CsInBr$_2$ [#15], neutral V$_\text{In}$ defect, 32-atom supercell | DFT-PBEsol | theoretical widest gap near the Fermi level: 1.933 eV | theoretical gap between filled and empty levels: 0.000 eV
alpha-divanadium pentoxide, Mg$_\text{V}$ defect, with 25% magnesium | r2SCAN+D3(BJ) | net spin moment of the cell: 1 μB | largest spin moment on one atom: 0.386 μB
HfN [P63/mmc], (10-10) surface, 10.8 Å film | HISS | theoretical band gap: 0.00 eV [observed: bulk HfN (Fm-3m): band gap 0 eV (a metal, no gap)]
Ag$_3$Al (001) [#15], thickness t = 11.7 Å | DFT-PBEsol | density of states within about 0.2 eV of the Fermi level: 0.304 states/eV per atom
Zr4N4BrClI2 [Fmm2] | r2SCAN+D3(BJ) | mean electron effective mass: 0.48 electron masses
Sc$_4$Ir$_3$ (0001) [#166], thickness t = 21.9 Å | r2SCAN+SOC | density of states within about 0.2 eV of the Fermi level: 0.552 states/eV per atom
antifluorite dilithium oxide, Hg$_\text{Li}$ defect, 1 out of 32 | DD-r2SCANH (remark: doubtful) | theoretical widest gap near the Fermi level: 3.147 eV [observed: undoped Li2O (Fm-3m): band gap 8.0 eV]
Ti$_2$Ta$_2$Co [#139], neutral Ta$_\text{Co}$ defect, 25-atom supercell | SOGGA | density of states within about 0.4 eV of the Fermi level: 1.107 states/eV per atom | net spin moment of the cell: 0.001 μB | largest spin moment on one atom: 0.000 μB